Simulation summary

Sr3Ru2O5Br2 in I4/mmm (+3% biaxial strain in the (001) plane, other dimensions held) was studied in GGA-PBE, where its density of states within about 0.4 eV of the Fermi energy equals 0.646 states/eV per atom.
Within SevenNet-0+D3(BJ) (machine-learned potential), ordered Mg0.5Zn0.5F2 in P-421m is found to have a c44 of 38.89 GPa.
ordered Ge0.7Si0.3 in R3m (external pressure of 2 GPa) was studied in DFT-LDA, where its electron band mass equals 0.24 m_0.
Within r²SCAN, WO3 in Pm-3m (+1.5% biaxial strain in the (110) plane) is found to have a minimum optical phonon frequency ω_min at the Γ point (imaginary modes negative) of -346.5 cm-1.
In the lab, CuInO2 (R-3m) shows a highest zone-centre phonon of 678 cm⁻¹ (3-layer polytype, powder, Raman). Within PET-OMAD-S (machine-learned potential), delafossite copper indium oxide in R-3m (remark: without LO-TO splitting) is found to have a highest-frequency Γ mode without LO–TO splitting of 651 cm-1.
In experiments on AgInSe2 (I-42d), the formation enthalpy is -241.8 kJ/mol, or -0.6265 eV/atom. Within GGA-PBEsol, AISe in R3m is found to have a formation energy from the elements of -0.3 eV per atom.
Within GGA-PBE, PbSnS2 in R-3m is found to have an atomic volume of 26 Å3/atom.
Ni3AgCu2Sn2 in Cmmm (+0.8% biaxial strain in the (100) plane) was studied in GGA-PBE, where its density of states within about 0.4 eV of the Fermi energy equals 0.518 states/eV per atom, its strain energy E_s equals 0.771 meV atom⁻¹ and its average in-plane normal stress (+ tensile, − compressive) equals 1.096 GPa.